Formula & Symmetry & System & Theory & Remark & Result & lab value \\
\hline
In3BN4 & Pm & - & GFN1-xTB (tight binding) & - & mean atomic volume 14.3 A^3/atom & - \\
ordered MoSe1.25S0.75 & Cm & +1% uniaxial strain along [010] & LDA & doubtful & effective mass of electrons 0.69 m_0 & - \\
FeAl2B6 & C2/m & - & MACE-MPA-0 (machine-learned potential) & - & GH 85.01 GPa; Young's modulus (Voigt–Reuss–Hill average) 228.6 GPa & - \\
MnCl2 & R-3m & on the lattice of CoCl2 & PBE+U & - & calculated band gap 3.58 eV & - \\
A7 Sb & - & - & r2SCAN+D3(BJ) & - & calculated band gap 0.00 eV & Sb (amorphous): band gap 0.1 eV \\
Os & P63/mmc & - & r2SCAN & - & mean atomic volume 14.0 A^3/atom & volume 13.99 Å³/atom (diffraction) \\
CoPt2Ni & P3m1 & - & PET-OMat-S (machine-learned potential) & - & mean atomic volume 13.6 A^3/atom & - \\
ordered Sn0.3Ge0.4Si0.3 & R3m & - & PET-OMat-S (machine-learned potential) & - & mean atomic volume 26.4 A^3/atom & - \\
In2SeS & P-6m2 & +1% biaxial strain in the (0001) plane & PET-MAD-S 1.6+D3(BJ) (machine-learned potential) & without LO-TO splitting & highest Γ-point phonon frequency 276 cm^-1 & - \\
TiSiC2 & P63mc & -1% biaxial strain in the (0001) plane & r2SCAN & - & effective mass of electrons 0.38 m_0 & - \\
MnCoNi2 & Pmm2 & -4.5% biaxial strain in the (001) plane & PBEsol & - & mean atomic volume 10.1 A^3/atom & - \\
LiInBr2I2 & P2/m & -1% biaxial strain in the (100) plane & PBE+D3(BJ) & - & mean atomic volume 30.3 A^3/atom & - \\
BaPt5 & P6/mmm & -1.5% biaxial strain in the (0001) plane, other dimensions held & r2SCAN & - & average DOS within approximately ±0.2 eV of the Fermi level 0.545 states/eV per atom; mean biaxial stress (tension positive) -5.431 GPa & - \\
ordered Pd2Ge0.5Si0.5 & P-6m2 & - & SevenNet-0 (machine-learned potential) & - & minimum optical phonon frequency ω_min at the Γ point (imaginary modes negative) -55.95 cm^-1 & - \\
rutile SnO2 & P42/mnm & - & HSE06@PBE & - & calculated band gap 3.05 eV & band gap 3.8 eV (rutile, powder, UV-vis-NIR diffuse reflectance) \\
Nb2VN3 & C2/m & +1% biaxial strain in the (001) plane & PBEsol & - & average DOS within approximately ±0.4 eV of the Fermi level 0.303 states/eV per atom; energy difference ΔE with respect to the unstrained lattice 3.917 meV per atom; mean biaxial stress (tension positive) 6.534 GPa & - \\
CuO2 & Cmcm & at 20 GPa & r2SCAN+D3(BJ) & - & relative volume change -9.933 % & - \\
GeTaCSn & R3m & - & rVV10 & - & average DOS within approximately ±0.2 eV of the Fermi level 0.425 states/eV per atom; mean Fermi velocity ⟨vF⟩ 6.403 10⁵ m/s & - \\
In2Ga3AlP6 & Cm & +3% uniaxial strain along [010] & PBE0@PBE & - & calculated direct band gap 2.442 eV & - \\
Tl2VO3 & Pnma & - & r2SCAN & - & maximum site-projected spin moment 1.020 μB & - \\
AgTaO3 & R-3c & - & HSE06 & - & calculated direct band gap 3.292 eV & - \\
IrAl3 & C2/m & on the lattice of NiAl3 & LDA & - & calculated band gap 0.00 eV & - \\
CsRbTeI6 & F-43m & - & HSE06 & - & calculated direct band gap 2.180 eV & - \\
ZrNbCN & P4mm & P4mm order with 33% unlike pairs & PBE & - & a-axis lattice constant 3.221 Å; cell length c 18.19 Å; ρ 7.398 g/cm3; mean nearest-neighbour distance 2.243 Å & - \\
MgZnIn4N4F4 & F-43m & on the lattice of MgZnSc4N4F4 & PBE & doubtful & average DOS within approximately ±0.4 eV of the Fermi level 0.211 states/eV per atom & - \\
Zr3Si3N8 & P-6 & - & MACE-MPA-0 (machine-learned potential) & - & mean atomic volume 13.5 A^3/atom & - \\
chalcopyrite ZnSiAs2 & - & - & HSE06@PBE & - & calculated band gap 1.75 eV & band gap 1.7 eV \\
Hg3NiO4 & P6_3mc & - & r2SCAN & - & magnetic moment 0.00 μ_B/atom & - \\
HfGeN2 & P4/mmm & - & SevenNet-0 (machine-learned potential) & - & GH 68.14 GPa; Young's modulus (Voigt–Reuss–Hill average) 186.0 GPa; c11 332.1 GPa; c12 194.3 GPa; c13 155.0 GPa; c33 395.4 GPa & - \\
PbRuO3Te & Amm2 & - & PBEsol & - & magnetic moment 0.14 μ_B/atom & - \\
ordered Sc0.5Al1.5BN3 & Cm & - & LDA & - & effective mass of electrons 1.99 m_0 & - \\
ZrCl3 & P63/mcm & -2% biaxial strain in the (11-20) plane & PBE+D3(BJ) & - & energy difference ΔE with respect to the unstrained lattice 4.420 meV per atom; mean biaxial stress (tension positive) -1.364 GPa & - \\